- D022 NbAl3 (I4/mmm), +1% biaxial strain in the (110) plane: r2SCAN meta-GGA strain along the (110) plane normal -0.246 %
- In3AlAs2Sb2 (Pmm2): PET-MAD-S 1.6 (machine-learned potential) Hill-averaged shear modulus GH 24.86 GPa, polycrystalline Young's modulus (Hill) 64.20 GPa, ν (Hill average) 0.291, empirical-model Hv 3.753 GPa, polycrystalline longitudinal elastic wave velocity vl 4.001 km/s, speed of sound (shear waves, polycrystal) 2.171 km/s
- BaNi4InO7 (F-43m, no. 216), spins up-up-down-down: HSE06 hybrid DFT calculated Eg 0.00 eV
- Sc2Al3SiGe (P1): DFT (PBEsol) N(E) within ~0.4 eV of EF 0.305 states/eV per atom
- NaAg2YCl6 (R3, no. 146): DFT (PBEsol) (remark: without LO-TO splitting) highest-frequency Γ mode without LO–TO splitting 263 1/cm
- C9H5N (P-1, no. 2), +1.5% biaxial strain in the (001) plane: rVV10 (remark: doubtful) hole effective mass (harmonic mean over directions) 2.488 m_e
- ordered Pt2CuSe1.5S1.5 (P3m1, no. 156): TASK N(E) within ~0.4 eV of EF 0.252 states/eV per atom
- Mn2CoPdNi2 (P4/mmm, no. 123), at 4 GPa: PBEsol+DMFT largest screened d-shell local moment in the paramagnetic phase 3.703 Bohr magnetons, instantaneous d-shell moment (maximum over sites) 3.829 Bohr magnetons
- Ni5In2 (Cccm, no. 66): DFT-LDA (remark: doubtful: it includes the strain energy of another functional's geometry) formation energy -0.12 eV atom⁻¹
- MgAgAlSe3 (Cm, no. 8): mBEEF calculated Eg 1.57 eV
- C10H4N2S2 (P-1), -1% biaxial strain in the (010) plane: MS2 calculated direct band gap 2.367 eV
- LiAgCrO4 (I-4), +1.2% uniaxial strain along [001]: PBEsol+DMFT largest screened d-shell local moment in the paramagnetic phase 0.000 Bohr magnetons, instantaneous d-shell moment (maximum over sites) 1.688 Bohr magnetons
- AuGaGeSe4 (I-4, no. 82): DFT-LDA cell volume per atom 23.2 Å³ per atom
- In4HgS3 (P2/c): DFT (PBEsol) N(E) within ~0.4 eV of EF 0.301 states/eV per atom
- MnCo4Pd4 (I4/mmm, no. 139): DFT (PBEsol) elastic stiffness constant C13 165.9 GPa, elastic stiffness constant C33 230.7 GPa, elastic stiffness constant C44 110.2 GPa, largest single-site spin moment (m_max) 3.550 Bohr magnetons, ν (Hill average) 0.331, polycrystalline longitudinal elastic wave velocity vl 5.272 km/s
- Sr3LiPd3 (Cmcm, no. 63): HSE12s cell volume per atom 25.9 Å³ per atom
- Sb2O3 (P2_1/m, no. 11), at 4 GPa: PET-OMat-S+D3(BJ) (machine-learned potential) cell volume per atom 15.3 Å³ per atom; vs experiment: Sb2O3 (Fd-3m) at ambient pressure: volume = 17.17 Å³/atom (diffraction)
- BaCuO2 (P4/nmm): MS2 magnetic moment 0.25 μ_B/atom
- PtNi3Si2 (P-6m2, no. 187): SevenNet-0 (machine-learned potential) cell volume per atom 12.1 Å³ per atom
- In2GaAlSb4 (P3m1): PBEsol+D3(BJ) (remark: doubtful: it includes the strain energy of another functional's geometry) formation energy 0.01 eV atom⁻¹
- ScTlS2 (R-3m, no. 166): r2SCAN meta-GGA lowest optical phonon frequency at Γ (imaginary shown as negative) 52.64 1/cm
- BeCd4Te5 (I-4, no. 82): r2SCAN meta-GGA Hill-averaged shear modulus GH 17.82 GPa, polycrystalline Young's modulus (Hill) 47.07 GPa, elastic stiffness constant C11 62.96 GPa, elastic stiffness constant C12 31.23 GPa, elastic stiffness constant C13 36.44 GPa
- AuVO3 (R-3): EV93 (remark: doubtful) orientationally averaged electronic relative permittivity εr,∞ 10.11, directionally averaged long-wavelength refractive index 3.180
- ordered CuNbSe0.5S2.5 (Cm, no. 8): r2SCAN meta-GGA cell volume per atom 16.9 Å³ per atom